Computed values

crystal; symmetry; system; functional; remark; result; lab value
copper indium ditelluride (CuInTe2); R3m; -; rev-vdW-DF2; -; electronic density of states near the Fermi level (within about 0.2 eV) 0.149 states/eV per atom; -
Hg1 Mg3 O4; P4/nmm; -; r2SCAN; -; calculated E_g 0.00 eV; -
Ca1 K2 S4 Sn2; C2/m; -; MGGAC; -; electron effective mass m* 0.49 m0; -
Al1 As2 Ga3 P2; Pmm2; -; r2SCAN; -; enthalpy of formation -0.53 eV atom⁻¹; -
Al1 As1 Ga6 Sb6; Imm2; +1% axial strain in the [100] direction; HSE06; without LO-TO splitting; highest phonon wavenumber at q = 0 (without LO–TO splitting) 327 cm-1; -
B6 Hf2 Ti1; P6/mmm; -; PBEsol; -; enthalpy of formation -1.08 eV atom⁻¹; -
dilanthanum triselenide (La2Se3); R-3c; -; SOGGA; -; enthalpy of formation -1.86 eV atom⁻¹; La2Se3 (I-43d): formation enthalpy = -223 kcal/mol, or -1.93 eV/atom (298 K)
lithium boronitride (Li3BN2); P4_2/mnm; under 5 GPa; LDA; -; mean atomic volume 8.3 Å³/atom; Li3BN2 (P42/mnm) at ambient pressure: volume = 9.45 Å³/atom (diffraction)
Cu2HgGeS2Te2; C2; +2% biaxial strain in the (010) plane; vdW-DF2; -; mean atomic volume 28.0 Å³/atom; -
Co1 Rh3 Si8; Pm-3m; -; PBEsol; doubtful; mixing energy relative to CoSi2 and RhSi2 in the Fm-3m structure -1.506 meV atom⁻¹; -
Br3 Cs1 K2; P-3m1; -; PBEsol; without LO-TO splitting; highest phonon wavenumber at q = 0 (without LO–TO splitting) 140 cm-1; -
AlN; P42/mnm; -; HSE03; -; calculated lowest direct bandgap 5.001 eV; AlN (F-43m): smallest direct gap = 5.93 eV (film, spectroscopic ellipsometry)